Relaxed structures from a DFT study of SnO2 (P42/mnm) with Te on 4.17% of the Sn sites (1.1×10²¹ cm⁻³); periodic array of neutral dopants, at the undoped r2SCAN lattice

They can include metastable forms, forms that only their symmetry keeps from distorting, and reference structures, such as a clean host or a free molecule. Many lattices were held, and may come from another functional.

A doped cell (48 O, 23 Sn and 1 Te atoms), relaxed in r2SCAN on the undoped crystal's lattice:
72
Lattice="0 9.5187 0 -9.5187 0 0 4.7593 4.7593 9.6027" pbc="T T T"
O -5.678 0.928 1.6
Sn -7.118 2.399 1.609
Sn -2.387 2.386 1.607
O -8.587 3.84 1.599
O -3.832 3.834 1.597
O -5.68 5.681 1.596
O -0.929 5.678 1.599
Sn -7.127 7.127 1.608
Sn -2.399 7.118 1.609
O -3.84 8.587 1.599
O -0.934 0.932 1.664
O -8.579 8.58 1.671
O -6.206 3.309 3.205
O -1.455 3.309 3.204
Sn -4.757 4.758 3.189
Sn 0.002 4.759 3.202
O -3.308 6.207 3.205
O 1.461 6.204 3.206
O -6.204 8.057 3.206
O -1.459 8.058 3.2
Sn -4.758 9.517 3.202
Sn 0.002 9.516 3.244
O -3.309 10.974 3.204
O 1.46 10.979 3.2
Sn -7.138 2.379 4.8
O -3.83 3.83 4.779
O 0.928 3.833 4.8
O -5.684 5.684 4.78
O -0.925 5.683 4.8
Sn -7.137 7.137 4.8
Sn -2.378 7.138 4.8
O -3.833 8.591 4.8
O 0.93 8.591 4.821
O -5.683 10.443 4.8
O -0.924 10.443 4.82
Sn -2.377 11.896 4.8
O -6.219 3.299 6.399
O -1.444 3.297 6.395
Sn -4.757 4.758 6.355
Sn 0.002 4.758 6.399
O -3.299 6.22 6.4
O 1.45 6.215 6.396
O -6.215 8.068 6.396
O -1.447 8.068 6.395
Sn -4.758 9.517 6.399
Sn 0.002 9.517 6.411
O -3.297 10.962 6.394
O 1.451 10.967 6.394
O 3.826 5.692 7.936
O -3.821 13.339 7.928
O -0.918 5.688 8.001
Sn 2.373 7.146 7.993
Sn -2.358 7.159 7.991
O -3.827 8.599 8.001
O 0.926 8.593 8.004
O -0.921 10.44 8.004
O 3.831 10.437 8.001
Sn -2.367 11.887 7.993
Sn 2.361 11.877 7.99
O 0.92 13.347 8.001
Sn 0.001 4.758 9.602
O -3.271 6.25 9.601
O 1.475 6.2 9.602
O 3.319 8.043 9.601
O -1.439 8.075 9.602
Sn -4.758 9.518 9.602
Sn 0.003 9.516 9.602
O -3.316 10.993 9.601
O 1.443 10.959 9.601
O -1.474 12.835 9.601
O 3.269 12.789 9.601
Te -4.756 14.274 9.601

A doped cell at another concentration (32 O, 15 Sn and 1 Te atoms), relaxed in r2SCAN on the undoped crystal's lattice:
48
Lattice="4.7593 4.7593 6.4018 -4.7593 4.7593 -6.4018 -4.7593 -4.7593 6.4018" pbc="T T T"
O -3.825 3.826 -4.746
O -6.212 3.304 -3.214
O -3.302 6.213 -3.214
Sn -7.115 2.402 -1.611
Sn -2.387 2.389 -1.61
O -3.833 3.835 -1.59
Sn -2.401 7.117 -1.611
Te -0.003 0.005 -0.003
O -3.28 1.439 -0.002
O -8.023 1.491 -0.003
O -1.437 3.282 -0.002
O -1.488 8.027 -0.003
O -3.841 -0.933 1.597
O -5.673 0.935 1.595
Sn -2.387 2.389 1.606
O -3.833 3.834 1.584
O 0.935 3.844 1.597
O -0.933 5.676 1.595
O -0.939 0.94 1.672
O -6.214 -1.446 3.196
Sn -4.759 0.001 3.198
Sn 0.001 0.001 3.233
O -3.312 1.456 3.2
O -6.212 3.305 3.207
O -1.454 3.313 3.201
Sn 0.001 4.761 3.198
O -3.303 6.213 3.208
O 1.448 6.215 3.197
O -3.826 3.827 4.74
O -3.825 -0.917 4.799
O -5.693 0.916 4.8
O -0.927 0.928 4.811
Sn -2.373 2.375 4.794
O 0.919 3.827 4.798
O -0.913 5.695 4.801
O -1.439 -1.437 6.398
Sn -4.758 -0.001 6.399
Sn -0.001 0.003 6.399
O 1.439 1.442 6.398
O -3.319 1.475 6.399
O -1.474 3.321 6.399
Sn 0.003 4.76 6.399
Sn -2.356 -2.356 8.006
O -0.927 0.928 7.987
Sn -2.373 2.375 8.004
Sn 2.358 2.357 8.006
Sn 0.001 0.001 9.565
O -0.94 0.939 11.128
